[PBE+D3(BJ)] CuBiAsCl (space group R3m): ΔE_f = -0.17 eV atom⁻¹
[DFT-PBE] MgNb2O6 (space group P2/c) (remark: doubtful: it includes the strain energy of another functional's geometry): ΔE_f = -2.63 eV atom⁻¹; vs experiment: MgNb2O6 (Pbcn): formation enthalpy = -2576 kJ/mol, or -2.966 eV/atom (powder, DSC heat of reaction of MgO with Nb2O5)
[DFT-r2SCAN] PbSi5N8 (space group Pm) (remark: doubtful: it includes the strain energy of another functional's geometry): ΔE_f = -0.78 eV atom⁻¹
[DFT-r2SCAN] Al2ZrO5 (space group Cmcm): ΔE_f = -3.43 eV atom⁻¹
[PET-OMAD-S (machine-learned potential)] C15 LaAl2: ΔE_f = -0.45 eV atom⁻¹; vs experiment: formation enthalpy = -151 kJ/mol (cubic, 298 K)
[DFT (LDA)] GeSiS2Se2 (space group P1), P1 ordering, 58% unlike pairs: ΔE_f = -0.43 eV atom⁻¹
[DFT-r2SCAN] TiTaCoAl5 (space group P4/mmm): ΔE_f = -0.24 eV atom⁻¹
[DFT (LDA)] Zn2GaAl3O8 (space group Cm) (remark: doubtful: it includes the strain energy of another functional's geometry): ΔE_f = -2.55 eV atom⁻¹
[DFT-r2SCAN] AlB2Sb3 (space group P-6m2) (remark: doubtful: it includes the strain energy of another functional's geometry): ΔE_f = 0.51 eV atom⁻¹
[DFT-PBEsol] ZrTiSiGe (space group Pm): ΔE_f = -0.83 eV atom⁻¹
[PBE+U] Fe2B2O5 (space group P-1): ΔE_f = -2.29 eV atom⁻¹
[DFT-PBE] VP (space group Fm-3m) (remark: doubtful): ΔE_f = -0.49 eV atom⁻¹; vs experiment: VP (P63/mmc): formation enthalpy = -255.2 kJ/mol (298 K)